DFT results

We ran DFT (r2SCAN) on tetragonal LaCo$_4$B$_4$ (#86) (ISPIN = 1) and found that its ΔH$_f$ is -0.4 eV atom⁻¹. When Tl4Ge2Te5 (P-1) is calculated with r2SCAN+rVV10, the incompressibility is 22 GPa. We ran the RPA on the volume (on PBEsol's orbitals) on orthorhombic CsGaSnTe$_4$ (#23) and found that its RPA atomic volume is 41.61 A^3/atom. We ran DFT (r2SCAN) on corundum-type Tm$_2$S$_3$ and found that its ΔH$_f$ is -2.4 eV atom⁻¹. When TiSBr (P3m1) is calculated with r2SCAN+rVV10 (remark: the magnetic order is undecided), the maximum magnetic moment on an individual atom is 0.74 μB, the saturation magnetic polarisation J$_s$ is 0.18 T, the absolute spin polarisation at the Fermi level is 100 % and the energy change from FM to the most stable non-FM ordering is 3.3 meV per magnetic atom. We ran r2SCANh on tetragonal AgTaO$_3$ and found that its V/N is 12 A^3/atom. In experiments on AgTaO3 (R3c), the volume is 12.10 Å³/atom (diffraction). When Li8SnAs (R-3m) is calculated with DFT (PBE), the mass per unit volume is 2.41 g/cc, the crystal binding energy relative to isolated atoms is 2.33 eV atom⁻¹ and the density of states at the Fermi energy is 0.17 per eV per atom. When ε-Au$_3$In is calculated with the RPA on formation and cohesion (on PBEsol's orbitals), the E$_{coh}$ (RPA) is 3.15 eV atom⁻¹.